Crystal & Space group & Theory & Remark & Formation energy from the elements [eV per atom] & observed \\
\hline
Ti4MoN5 & R-3m & GGA-PBE & doubtful: it includes the strain energy of another functional's geometry & -1.63 & - \\
Zn$_{10}$SSe$_8$Te & Cm & GGA-PBE & doubtful: it includes the strain energy of another functional's geometry & -0.67 & - \\
γ-Si3N4 & Fd-3m & PBE+D4 & doubtful: it includes the strain energy of another functional's geometry & -1.15 & formation enthalpy -1.149 eV/atom (powder, oxide melt drop solution calorimetry) \\
Cs2CdSnBr2Cl4 & I4/mmm & r²SCAN & - & -1.64 & - \\
TaNbCo$_6$ & P$\bar{6}$m2 & PET-OMat-S (machine-learned potential) & - & -0.21 & - \\
YLuTaNbO$_8$ & P2 & GGA-PBEsol & - & -3.31 & - \\
Ga$_5$BP$_6$ & Cm & revPBE & doubtful: it includes the strain energy of another functional's geometry & -0.30 & - \\
FeMn2Ni & P4/mmm & r²SCAN & not the ground state; doubtful: it includes the strain energy of another functional's geometry & 0.19 & - \\
Ta$_3$Nb$_3$Pb$_2$ & R32 & MACE-MPA-0 (machine-learned potential) & - & 0.16 & - \\
MoVS$_2$Se$_2$ & P$\bar{6}$m2 & DFT-LDA & doubtful: it includes the strain energy of another functional's geometry & -0.90 & - \\
HfNbV$_2$O$_8$ & P2 & r²SCAN & doubtful: it includes the strain energy of another functional's geometry & -3.02 & - \\
PbBeS$_2$ & P3m1 & GGA-PBEsol & - & -0.55 & - \\
SbBiSeTe$_2$ & R3m & PET-OMAD-S (machine-learned potential) & doubtful: it includes the strain energy of another functional's geometry & -0.24 & - \\
Sr$_4$Mg$_3$MnF$_{16}$ & Cm & PBE+U & - & -3.91 & - \\
Bi$_4$Se$_3$Te$_3$ & C2/m & rev-vdW-DF2 & - & -0.29 & - \\
TaSTe & P$\bar{6}$m2 & SevenNet-0 (machine-learned potential) & doubtful: it includes the strain energy of another functional's geometry & -0.71 & - \\
NiAgCuAl & F-43m & PW91 & - & -0.05 & - \\
RuFeTe2Se2 & P2/m & PET-OMat-S (machine-learned potential) & - & -0.26 & - \\
Nb$_2$WMoS$_8$ & Pmm2 & DFT-LDA & doubtful: it includes the strain energy of another functional's geometry & -1.14 & - \\
CoPd & Pm$\bar{3}$m & SCAN & doubtful: it includes the strain energy of another functional's geometry & 0.01 & - \\
GeSiCSn & Pmn2$_1$ & GGA-PBEsol & - & 0.18 & - \\
Sn$_3$S$_4$Se$_2$ & P3m1 & DFT-LDA & - & -0.44 & - \\
HfNbC2 & P4/mmm & MACE-MPA-0 (machine-learned potential) & - & -0.80 & - \\
MgCdSnO3 & P4mm & r2SCAN+D3(BJ) & - & -1.55 & - \\